GGA-PBEsol predicts that Y$_2$O$_2$Te (space group I4/mmm) (+2% (001) biaxial strain) (remark: without LO-TO splitting) has a highest-frequency Γ mode without LO–TO splitting of 491 cm⁻¹.
SevenNet-0 (machine-learned potential) gives GaInSb$_2$ (space group P3m1) (remark: without LO-TO splitting) a highest-frequency Γ mode without LO–TO splitting of 171 cm⁻¹.
PET-OMat-S (machine-learned potential) predicts that Hg$_4$Zn$_4$S$_7$Se (space group P3m1) (ε_[0001] = -1.5%, uniaxial) (remark: without LO-TO splitting) has a highest-frequency Γ mode without LO–TO splitting of 319 cm⁻¹.
optB88-vdW gives half-Heusler HfNiSn (space group F$\bar{4}$3m) (ε_[111] = -1.5%, uniaxial) (remark: without LO-TO splitting) a highest-frequency Γ mode without LO–TO splitting of 210 cm⁻¹.
GGA-PBEsol gives FeSi-type RuSi (remark: without LO-TO splitting) a highest-frequency Γ mode without LO–TO splitting of 447 cm⁻¹.
MACE-MPA-0 (machine-learned potential) predicts that NiCoF$_2$Cl$_2$ (space group Cmmm) (remark: without LO-TO splitting) has a highest-frequency Γ mode without LO–TO splitting of 396 cm⁻¹.
DFT-LDA predicts that LaB6 (space group Pm-3m) (remark: without LO-TO splitting) has a highest-frequency Γ mode without LO–TO splitting of 1292 cm⁻¹. Measurements on it find a highest zone-centre phonon of 1256 cm⁻¹ (single crystal, A1g mode, highest of the Raman-active modes, Raman scattering).
BKS (force field) predicts that alpha-quartz SiO$_2$ (space group P3$_1$21) (+2% (0001) biaxial strain) (remark: without LO-TO splitting) has a highest-frequency Γ mode without LO–TO splitting of 1227 cm⁻¹. In the lab, unstrained SiO2 (P3221) shows a highest zone-centre phonon of 1157 cm⁻¹ (1.5 K, infrared reflectivity fit).
MACE-MPA-0 (machine-learned potential) predicts that CdZn$_3$O$_4$ (space group Amm2) (remark: without LO-TO splitting) has a highest-frequency Γ mode without LO–TO splitting of 548 cm⁻¹.
GGA-PBEsol gives wurtzite AlSb (space group P63mc) (-0.5% biaxial strain in the (11-20) plane) (remark: without LO-TO splitting) a highest-frequency Γ mode without LO–TO splitting of 322 cm⁻¹. Experimentally, unstrained AlSb (F-43m) has a highest zone-centre phonon of 319 cm⁻¹ (infrared reststrahlen reflectivity).
PET-OMAD-S+D3(BJ) (machine-learned potential) gives Zn$_3$SeTe$_2$ (space group P3m1) (remark: without LO-TO splitting) a highest-frequency Γ mode without LO–TO splitting of 237 cm⁻¹.
GGA-PBEsol gives Ba$_2$Mn$_2$As$_2$O (space group P6$_3$/mmc) (remark: not the ground state; without LO-TO splitting) a highest-frequency Γ mode without LO–TO splitting of 394 cm⁻¹.
PET-OMat-S+D3(BJ) (machine-learned potential) gives Ga$_4$Te$_2$SeS (space group P3m1) (remark: without LO-TO splitting) a highest-frequency Γ mode without LO–TO splitting of 297 cm⁻¹.
GGA-PBEsol predicts that LaYAl$_2$O$_6$ (space group P4/mmm) (ε_[001] = -0.8%, uniaxial) (remark: without LO-TO splitting) has a highest-frequency Γ mode without LO–TO splitting of 779 cm⁻¹.
PET-OMat-S (machine-learned potential) gives In$_2$GaPAs$_2$ (space group Imm2) (remark: without LO-TO splitting) a highest-frequency Γ mode without LO–TO splitting of 303 cm⁻¹.
PET-OMat-S (machine-learned potential) gives Ta$_2$Nb$_3$N$_5$ (space group P$\bar{6}$m2) (-2.25% (0001) biaxial strain, out-of-plane dimension fixed) (remark: without LO-TO splitting) a highest-frequency Γ mode without LO–TO splitting of 679 cm⁻¹.
GGA-PBEsol predicts that rock-salt TiN (space group Fm-3m) (+2% uniaxial strain along [001], other dimensions held) (remark: without LO-TO splitting) has a highest-frequency Γ mode without LO–TO splitting of 531 cm⁻¹.
GGA-PBE gives Pb$_4$SeS$_3$ (space group Pm$\bar{3}$m) (+2.4% (001) biaxial strain) (remark: without LO-TO splitting) a highest-frequency Γ mode without LO–TO splitting of 108 cm⁻¹.
MACE-MPA-0 (machine-learned potential) gives PbCuTe$_2$ (space group P4/mmm) (remark: without LO-TO splitting) a highest-frequency Γ mode without LO–TO splitting of 120 cm⁻¹.
PET-OMat-S (machine-learned potential) gives TiMoAl (space group P3m1) (remark: without LO-TO splitting) a highest-frequency Γ mode without LO–TO splitting of 309 cm⁻¹.
PBE+D3(BJ) predicts that InS (space group P6$_3$/mmc) (same cell size and shape as InSe) (remark: without LO-TO splitting) has a highest-frequency Γ mode without LO–TO splitting of 262 cm⁻¹. Measurements on unstrained InS (Pnnm) find a highest zone-centre phonon of 317.6 cm⁻¹ (single crystal, 300 K, Raman scattering).
GGA-PBE predicts that SrPbTi$_2$O$_6$ (space group Pmm2) (remark: without LO-TO splitting) has a highest-frequency Γ mode without LO–TO splitting of 742 cm⁻¹.
r2SCAN+rVV10 gives NiFe$_2$ (space group Fm$\bar{3}$m) (remark: without LO-TO splitting) a highest-frequency Γ mode without LO–TO splitting of 289 cm⁻¹.
r2SCAN meta-GGA gives Al$_2$AsSb (space group P4/mmm) (remark: without LO-TO splitting) a highest-frequency Γ mode without LO–TO splitting of 276 cm⁻¹.
GGA-PBE gives L12 Ag$_3$In (+0.8% (111) biaxial strain) (remark: without LO-TO splitting) a highest-frequency Γ mode without LO–TO splitting of 140 cm⁻¹.
PET-MAD-S 1.6 (machine-learned potential) predicts that a 2D sheet of Ga$_2$SeS (remark: without LO-TO splitting) has a highest-frequency Γ mode without LO–TO splitting of 349 cm⁻¹.
MACE-MPA-0 (machine-learned potential) predicts that IrO2 (space group P42/mnm) (remark: without LO-TO splitting) has a highest-frequency Γ mode without LO–TO splitting of 661 cm⁻¹. Measurements on it find a highest zone-centre phonon of 752 cm⁻¹ (rutile, A1g, highest of Raman-active modes only, Raman scattering).
MACE-MPA-0 (machine-learned potential) gives GeSi$_2$ (space group C2/m) (remark: without LO-TO splitting) a highest-frequency Γ mode without LO–TO splitting of 413 cm⁻¹.
PET-OMat-S (machine-learned potential) gives ZnSnPAs (space group Pmm2) (-0.5% uniaxial strain along [010]) (remark: without LO-TO splitting) a highest-frequency Γ mode without LO–TO splitting of 302 cm⁻¹.
GGA-PBEsol gives Al$_2$PSb (space group P3m1) (ε_[11$\bar{2}$0] = -3%, uniaxial) (remark: without LO-TO splitting) a highest-frequency Γ mode without LO–TO splitting of 414 cm⁻¹.
PET-MAD-S 1.6 (machine-learned potential) predicts that NaSbF4 (space group R-3m) (remark: without LO-TO splitting) has a highest-frequency Γ mode without LO–TO splitting of 434 cm⁻¹.
GFN1-xTB (tight binding) predicts that SnSiGe$_2$ (space group P3m1) (ε_[11$\bar{2}$0] = -2.4%, uniaxial) (remark: without LO-TO splitting) has a highest-frequency Γ mode without LO–TO splitting of 377 cm⁻¹.